| compound | symmetry | case | method | remark | result | experiment |
|---|---|---|---|---|---|---|
| Hf4VCN4 | R3m | - | PBE | doubtful: it includes the strain energy of another functional's geometry | formation energy -1.55 eV per atom | - |
| SnGe3O8 | P2, monoclinic | +1% uniaxial strain along [001] | HSE06@PBE | - | calculated band gap 3.27 eV | - |
| Nb4TiC2N3 | R-3m, rhombohedral | at 5 GPa | PW91 | doubtful | density of states within about 0.2 eV of the Fermi level 0.391 states/eV per atom | - |
| 2H-WSe2 | - | - | rVV10 | - | volume 21.3 Å³ per atom | volume = 20.26 Å³/atom (diffraction) |